Simulation summary

- Li2H6S3O (space group Cm): r2SCAN+D3(BJ) mean atomic volume 13 A^3/atom
- BiIrSe (100) (space group No. 14), film 12.7 angstroms in thickness: DFT (PBEsol) electronic DOS in a window of about ±0.2 eV centered on the Fermi energy 0.255 states/eV per atom
- As₃Sr₂Zn₂ (space group No. 12), point defect Ag_Zn (site 1 of 2), sublattice concentration 1/12: HSE06 hybrid DFT calculated max. energy gap near E_F 0.597 eV, calculated energy gap between occupied and unoccupied states 0.000 eV
- K2NiF4-type calcium orthogermanate: HSE06 hybrid DFT calculated energy band gap 5.1 eV
- FeLa₂LiO₆ (space group No. 148), point defect W_Fe, sublattice concentration 1/4: AM05 (remark: not the ground state) total spin moment per cell 8 μB, maximum local spin moment 2.083 μB
- cinnabar-type HgSe (space group P3221), Na substituting for Hg, 1 in 12: PET-OMat-S (machine-learned potential) substitution energy -0.9 eV
- CaPdRuGe2 (space group I-4m2): r2SCAN+rVV10+SOC electronic DOS in a window of about ±0.4 eV centered on the Fermi energy 0.370 states/eV per atom
- Al₅As₃BN₃ (space group No. 156), point defect Te_As (site 3 of 3), sublattice concentration 1/12: HSE06 hybrid DFT substitution energy 1.5 eV
- Ta2VO6 (space group P42/mnm), Bi substituting for Ta, 1 in 8: DFT (PBEsol) (remark: not the ground state) total spin moment per cell 10 μB, maximum local spin moment 1.730 μB
- Ir₃Mn (111) (space group No. 221), film 4.4 angstroms in thickness: PBEsol+DMFT long-time d-shell moment in the paramagnet (maximum over sites) 3.703 μB, largest instantaneous d-shell magnetic moment 3.844 μB
- alpha-O₄TeV (001), film 6.0 angstroms in thickness: r2SCAN meta-GGA CBM depth below vacuum 3.8 eV
- Bi₂CoTi₄ (space group No. 15), neutral point defect V_Bi, 28-atom cell, chemical potentials of the pure elements: PET-OMat-S (machine-learned potential) E_f 2.6 eV
- Ta2Rh5Ni (space group Pbam), Fe substituting for Ni, 1 in 4: DFT (PBEsol) electronic DOS in a window of about ±0.4 eV centered on the Fermi energy 0.653 states/eV per atom, electron spin polarization in an energy window around E_F -2.38 %, maximum local spin moment 2.061 μB
- CuSn₄ (100) (space group No. 125), film 12.6 angstroms in thickness: PBEsol+D3(BJ) (remark: doubtful: the cells may differ in a second way, such as a distortion that only some of them made, so their differences needn't come from the stated change) electronic DOS in a window of about ±0.2 eV centered on the Fermi energy 0.427 states/eV per atom
- KOsOCl4, Rb substituting for K in a sheet, 1 in 4: HSE06 hybrid DFT (remark: doubtful: this k-mesh is coarse for a metal) electron work function 7.3 eV
- ilmenite zinc metastannate, point defect Hf_Zn, sublattice concentration 1/8: DFT (PBEsol) (remark: doubtful: two programs disagree under PBEsol) substitution energy -3.8 eV
- dinickel silicide (101̄0) (space group No. 189), film 16.6 angstroms in thickness: DFT (PBEsol) surface energy γ 2.4 J/m2
- GeSc₂Te₄ (100) (space group No. 119), film 8.7 angstroms in thickness: HSE06 hybrid DFT calculated minimum direct band gap 1.172 eV
- AlAs₅BGa₃ (space group No. 8), point defect Sn_Ga (site 2 of 3), sublattice concentration 1/15: MACE-MPA-0 (machine-learned potential) substitution energy 0.8 eV
- CdSe₂Zn (space group No. 31): DFT (PBEsol) crystallographic density D_x 5.544 g/cm^3, mean NN distance 2.486 Å, lattice parameter along the a axis 4.125 Å, b 8.325 Å, cell length c 5.857 Å, average distance from Cd to its 4 nearest neighbors 2.625 Å
- calcium tin oxide (110) (space group No. 63), film 6.0 angstroms in thickness: mBEEF calculated energy band gap 2.2 eV [measured: bulk CaSnO3 (Pnma): optical gap 4.44 eV (at an unstated temperature)]
- SiTi₂Zn₅ (space group No. 55): r2SCAN meta-GGA electronic DOS in a window of about ±0.4 eV centered on the Fermi energy 0.366 states/eV per atom, Hill-averaged shear modulus G_H 78.89 GPa, Young's modulus E in the Hill approximation 194.3 GPa, ν_VRH 0.231, longitudinal sound velocity v_l (polycrystalline) 5.867 km s⁻¹, isotropic aggregate V_S 3.469 km s⁻¹
- TiNbSe (space group P4/nmm), sheet, 1 layer: LDA (VWN) electronic DOS in a window of about ±0.2 eV centered on the Fermi energy 0.629 states/eV per atom
- Pt₄Si₃Sr₂ (space group No. 5), neutral point defect Heᵢ, 36-atom supercell: r2SCAN meta-GGA (remark: doubtful: the cell, or its vacuum, may be too small for this result) maximum host-atom displacement 0.652 Å
- nickel nitride (space group No. 182), point defect Al_Ni, sublattice concentration 1/18: r2SCAN meta-GGA electronic DOS in a window of about ±0.4 eV centered on the Fermi energy 0.548 states/eV per atom
- AgBaGaMg (112̄0) (space group No. 160), film 7.0 angstroms in thickness: DFT-LDA (remark: doubtful: it includes the strain energy of another functional's geometry) surface energy γ 0.9 J/m2
- FeLa₂Ru₃ (space group No. 166), point defect Ba_La, sublattice concentration 1/8: r2SCAN meta-GGA (remark: doubtful: it includes the strain energy of another functional's geometry) substitution energy 1.9 eV
- SrIn8 (space group I4/mmm), (100) surface, 19.6 Å film: BEEF-vdW (remark: doubtful: the cells may differ in a second way, such as a distortion that only some of them made, so their differences needn't come from the stated change) electron work function 4.0 eV
- Cd₄PbTe₅ (100) (space group No. 44), film 9.2 angstroms in thickness: HSE06 hybrid DFT calculated minimum direct band gap 1.943 eV
- BiHf₂Pd₉ (space group No. 123), neutral point defect Cᵢ, 24-atom supercell: DFT-LDA electronic DOS in a window of about ±0.4 eV centered on the Fermi energy 0.425 states/eV per atom
- Se₆TeTi₂ (space group No. 12), 2D form, number of layers: 1: r2SCAN+D3(BJ)+SOC calculated minimum direct band gap 0.361 eV
- Ti2Rh (space group I4/mmm): r2SCAN+rVV10 electronic DOS in a window of about ±0.4 eV centered on the Fermi energy 0.553 states/eV per atom